NiCO3 (space group R-3c, No. 167)
functional: B3LYP
largest local moment: 1.72 μB
magnetisation μ_0M: 0.00 T
energy by which FM order is favored over the best competing order: -5 meV per magnetic atom
expt.: ordered moment 1.9 μB (for Ni, at 4.5 K, by neutron diffraction, on a powder)

zircon-type ScPO4 (space group I41/amd, No. 141)
functional: DFT (r2SCAN)
maximum directional lattice thermal conductivity at 300 K from the Boltzmann transport equation with r2SCAN: 22.28 W/mK
lattice thermal conductivity enhancement on isotopic purification at 300 K (r2SCAN): 0.18 %

Y3P2Te (space group P-3m1)
functional: the Boltzmann equation for a metal (r²SCAN, scaled by Ziman's formula, with PBEsol's spin-orbit correction)
ρ_ph(77 K) from Ziman's resistivity formula: 2.44 μΩ·cm

NbReSi (space group P-62m, No. 189)
functional: DFT (r2SCAN)
degree of current spin polarization (negative when minority-spin dominated): 0.00 %
lowest plasma frequency ω_p along any direction: 2.13 eV
largest principal value of the plasma frequency tensor: 3.79 eV
bulk resistivity times mean free path, ρ_0λ: 18.5 10⁻¹⁶ Ω m²
resistivity times electron mean free path along the axis where the product is smallest: 11.3 10⁻¹⁶ Ω m²
worst-axis ρλ product: 27.1 10⁻¹⁶ Ω m²